1. ZnCd (Pm-3m, No. 221): DFT (PBEsol) electronic DOS in a window of about ±0.4 eV centered on the Fermi energy 0.343 states/eV per atom
2. Mn2BaAs2 (I4/mmm, No. 139): DFT (PBEsol) (remark: not the ground state) electronic DOS in a window of about ±0.4 eV centered on the Fermi energy 0.747 states/eV per atom, spin polarization P close to the Fermi level -17.42 %, largest on-site spin moment 2.091 Bohr magnetons; vs lab value: ordered moment 3.9 μB (ThCr2Si2 type, for Mn)
3. Ta3WMo2 (Amm2), Ag substituting for Mo (14-fold site), 12.5% Ag: DFT (PBEsol) electronic DOS in a window of about ±0.4 eV centered on the Fermi energy 0.742 states/eV per atom
4. Pd5Pt3 (I4/mmm): DFT (PBEsol) electronic DOS in a window of about ±0.4 eV centered on the Fermi energy 1.562 states/eV per atom
5. ThCr2Si2-type Pd2BaAs2, neutral palladium-site vacancy (VPd), 25-atom simulation cell: DFT (PBE) electronic DOS in a window of about ±0.4 eV centered on the Fermi energy 0.519 states/eV per atom
6. NbZrCN (P4/mmm, No. 123): WC electronic DOS in a window of about ±0.4 eV centered on the Fermi energy 0.376 states/eV per atom
7. CoFe3B2 (Fmm2, No. 42), neutral boron-site vacancy (VB), +1.6% biaxial strain in the (010) plane ({110} in the parent tetragonal cell), 24-atom supercell: DFT-LDA electronic DOS in a window of about ±0.4 eV centered on the Fermi energy 0.935 states/eV per atom, spin polarization P close to the Fermi level -2.41 %, cell spin magnetic moment 21.56 Bohr magnetons, largest on-site spin moment 1.853 Bohr magnetons
8. Sn2Ni2Cu3Ag (Pm, No. 6), neutral silver antisite on the tin site (AgSn) (site 1 of 2), 32-atom simulation cell: DFT (PBEsol) electronic DOS in a window of about ±0.4 eV centered on the Fermi energy 0.455 states/eV per atom
9. Sn2GeSi (P3m1), Bi substituting for Sn (next to 4 Sn), 6.25% Bi: DFT (PBEsol) electronic DOS in a window of about ±0.4 eV centered on the Fermi energy 0.202 states/eV per atom
10. Ti2CSi (Pmm2, No. 25), neutral silicon-site vacancy (VSi), biaxially strained by +0.8% in the (001) plane (ordered-cell indices), supercell of 32 atoms: DFT (PBEsol) electronic DOS in a window of about ±0.4 eV centered on the Fermi energy 0.702 states/eV per atom
11. W4ZrHf (F-43m, No. 216), molybdenum dopant on a hafnium site (MoHf), 1 in every 4 substituted: DFT (PBE) electronic DOS in a window of about ±0.4 eV centered on the Fermi energy 0.505 states/eV per atom
12. TiHfSe2Te2 (P2/m, No. 10), bismuth dopant on a selenium site (BiSe), 1 in every 8 substituted: PBE+D3(BJ) electronic DOS in a window of about ±0.4 eV centered on the Fermi energy 0.456 states/eV per atom
13. hcp Cu (P63/mmc, No. 194), neutral hydrogen interstitial defect (H(i)), 36-atom simulation cell: DFT (PBE) electronic DOS in a window of about ±0.4 eV centered on the Fermi energy 0.310 states/eV per atom
14. IrO2 (P42/mnm), Ta substituting for Ir, 1 in 8: BLYP electronic DOS in a window of about ±0.4 eV centered on the Fermi energy 0.406 states/eV per atom
15. Al2IrMg (Fm-3m, No. 225), nickel dopant on a magnesium site (NiMg), 1 in every 8 substituted: DFT (PBE) electronic DOS in a window of about ±0.4 eV centered on the Fermi energy 0.314 states/eV per atom
16. In4NPAs2 (P1), S substituting for N, 1 in 4: DFT-LDA (remark: doubtful: the average over energy may be far from the value at the Fermi level itself, and can even change the other way) electronic DOS in a window of about ±0.4 eV centered on the Fermi energy 0.095 states/eV per atom
17. orthorhombic NiGe (Pnma): r2SCAN meta-GGA electronic DOS in a window of about ±0.4 eV centered on the Fermi energy 0.308 states/eV per atom
18. Si4Sn3Ge (Pm-3m, No. 221): r2SCAN meta-GGA electronic DOS in a window of about ±0.4 eV centered on the Fermi energy 0.576 states/eV per atom, largest normal-mode wavenumber at the simulation cell's Brillouin-zone center 256.1 1/cm
19. tetragonal SnO: PBE+D3(BJ) electronic DOS in a window of about ±0.4 eV centered on the Fermi energy 0.042 states/eV per atom
20. NiCoSi4 (P-1, No. 2), neutral silicon-site vacancy (VSi) (site 2 of 4), 36-atom simulation cell: r2SCAN meta-GGA electronic DOS in a window of about ±0.4 eV centered on the Fermi energy 0.247 states/eV per atom
21. TaC (P63mc), neutral C vacancy (site 2 of 2), 32-atom cell: r2SCAN+rVV10 electronic DOS in a window of about ±0.4 eV centered on the Fermi energy 0.380 states/eV per atom
22. Os2CsO6 (I41/amd, No. 141), neutral cesium-site vacancy (VCs), 36-atom simulation cell: SCAN (remark: doubtful: the average over energy may be far from the value at the Fermi level itself, and can even change the other way) electronic DOS in a window of about ±0.4 eV centered on the Fermi energy 0.595 states/eV per atom
23. SnGe (P3m1, No. 156), antimony dopant on a tin site (SbSn) (site 2 of 3), 1 in every 12 substituted: r2SCAN meta-GGA electronic DOS in a window of about ±0.4 eV centered on the Fermi energy 0.145 states/eV per atom
24. Zr2Hf2C3 (R3m, No. 160), neutral hafnium-site vacancy (VHf) (site 1 of 2), 28-atom simulation cell: r2SCAN meta-GGA electronic DOS in a window of about ±0.4 eV centered on the Fermi energy 0.486 states/eV per atom
25. Si3C2Ge (I-4m2, No. 119), bismuth dopant on a silicon site (BiSi) (next to 4 C), 1 in every 15 substituted: PBE+D3 electronic DOS in a window of about ±0.4 eV centered on the Fermi energy 0.236 states/eV per atom
26. Mo2WNbS8 (Pmm2, No. 25): r2SCAN+rVV10 electronic DOS in a window of about ±0.4 eV centered on the Fermi energy 0.219 states/eV per atom
27. Ru2TaScSi2 (Pmn21, No. 31): DFT (PBE) electronic DOS in a window of about ±0.4 eV centered on the Fermi energy 0.537 states/eV per atom
28. RuCuAl4 (R-3m): DFT (PBEsol) electronic DOS in a window of about ±0.4 eV centered on the Fermi energy 0.391 states/eV per atom
29. L10 PtPd, neutral palladium-site vacancy (VPd), 32-atom simulation cell: r2SCAN+D3(BJ)-ATM electronic DOS in a window of about ±0.4 eV centered on the Fermi energy 1.388 states/eV per atom
30. Cu2Ni (Immm, No. 71), neutral copper-site vacancy (VCu), 27-atom simulation cell: DFT-LDA electronic DOS in a window of about ±0.4 eV centered on the Fermi energy 0.922 states/eV per atom
31. MnFe2Pd3Ni6 (Pm): DFT (PBEsol) electronic DOS in a window of about ±0.4 eV centered on the Fermi energy 0.778 states/eV per atom, spin polarization P close to the Fermi level -40.59 %, largest on-site spin moment 3.439 Bohr magnetons
32. NbW3Se8 (Pmm2), neutral Nb-on-W antisite (site 1 of 3), 24-atom cell: DFT-LDA electronic DOS in a window of about ±0.4 eV centered on the Fermi energy 0.362 states/eV per atom